HSE06 gives ZnHgSeTe (R3m) a theoretical band gap of 0.58 eV.

B1WC predicts that Ga5Al3Sb4As4 (Amm2) (-3% uniaxial strain along [100]) has a theoretical band gap of 0.75 eV.

HSE06+D3(BJ) gives Ti₄AsPS₄ (P2/m) a theoretical band gap of 0.00 eV.

evGW0@r²SCAN predicts that MgBa₂Te₂Cl₂ (I4/mmm) has a theoretical band gap of 3.08 eV.

HSE06 gives NiBa₃O₄ (I4/mmm) (keeping the Ba₃PtO₄ lattice) a theoretical band gap of 3.48 eV.

r2SCAN gives AuPtRhMg (Pmmm) a theoretical band gap of 0.00 eV.

HSE06 predicts that CrYF₆ (R3̄) (biaxially strained by -4.5% in the (0001) plane, cell otherwise fixed) has a theoretical band gap of 5.82 eV.

r²SCAN+rVV10 gives Ti3Mo2Si2C7 (R3m) (-2.25% biaxial strain in the (0001) plane) a theoretical band gap of 0.00 eV.

r2SCAN predicts that PtLa₂Ge₃ (Imm2) has a theoretical band gap of 0.00 eV.

HSE06 gives Pt₂Co (Immm) (keeping the RhPt₂ lattice) a theoretical band gap of 0.00 eV.

HISS gives beta-ZrSi (Cmcm) (+2.4% strain along [010], no Poisson relaxation) a theoretical band gap of 0.00 eV. When unstrained ZrSi (phase not stated) is measured, the band gap is 0 eV (metallic, no gap).

AM05 gives WTiZrSi₆ (P2) a theoretical band gap of 0.00 eV.

HSE06 gives PbGe2Si5 (I-42m) a theoretical band gap of 0.72 eV.

r2SCAN gives CuFeBa₄O₆ (C2/m) a theoretical band gap of 1.54 eV.

r²SCAN50 gives Li2CdSiSe4 (I-4) a theoretical band gap of 6.08 eV.

HSE06 predicts that AlGaSe₃ (R3c) (keeping the GaAlS₃ lattice) has a theoretical band gap of 1.72 eV.

HSE06 predicts that ordered In₀.₂₅Ga₀.₇₅N (Amm2) (under biaxial strain of -2% in the (001) plane) has a theoretical band gap of 1.99 eV. Experimentally, In0.25Ga0.75N (alloy, wurtzite, P63mc) has a band gap of 2.71 eV (film, spectroscopic ellipsometry).

HSE06 gives CuYOSe (P4/nmm) (at a pressure of 5 GPa) a theoretical band gap of 2.68 eV. In the lab, CuYOSe (P4/nmm) at ambient pressure shows an optical gap of 2.58 eV (polycrystal, bulk sample).

mBEEF gives BaAgO2 (Cmcm) a theoretical band gap of 0.00 eV.

r²SCANh predicts that PbIn₂GeTe₂ (Cm) (under biaxial strain of +3% in the (001) plane) has a theoretical band gap of 0.00 eV.

HSE06+D3 gives Kr (Pm3̄n) a theoretical band gap of 8.45 eV. Experiment gives Kr (solid) a band gap of 11.6 eV (between occupied and unoccupied single-particle bands).

r2SCAN gives TiNa₂TeO₆ (R3) (under biaxial strain of -2.4% in the (0001) plane) a theoretical band gap of 3.48 eV.

HSE06 predicts that SnCaN₂O₈ (C2/m) has a theoretical band gap of 4.70 eV.

DD-r²SCANH gives Ba₄SbTe₂Cl (I4/mmm) a theoretical band gap of 1.66 eV.

HSE06 gives PdNi₅V₂ (I4/mmm) a theoretical band gap of 0.00 eV.

HLE16 predicts that Se (P3121) (+0.75% shear strain between [11-20] and [0001]) has a theoretical band gap of 0.80 eV. As measured, unstrained Se (hexagonal, P3121) has a band gap of 1.74 eV (300 K).

r2SCAN gives Pd₂W (Immm) (biaxially strained by +3% in the (001) plane, cell otherwise fixed) a theoretical band gap of 0.00 eV.

PBEsol predicts that xenotime-type LuPO₄ (at a pressure of 16 GPa) has a theoretical band gap of 6.62 eV. Experiment gives LuPO4 (I41/amd) at ambient pressure a band gap of 8.27 eV (approximate).

HSE06 predicts that BiNaRbKF₆ (F4̄3m) (keeping the KRbNaInF₆ lattice) has a theoretical band gap of 6.39 eV.

r2SCAN predicts that MgCd3S4 (P-43m) has a theoretical band gap of 2.12 eV.

r2SCAN gives Ag₃PS₄ (Pmn2₁) (under biaxial strain of +1.5% in the (001) plane) a theoretical band gap of 1.54 eV. In experiments on unstrained Ag3PS4 (Pmn21), the band gap is 2.43 eV (powder, diffuse reflectance).

r2SCAN predicts that InAgCu₃ (Cm) (at a pressure of 20 GPa) has a theoretical band gap of 0.00 eV.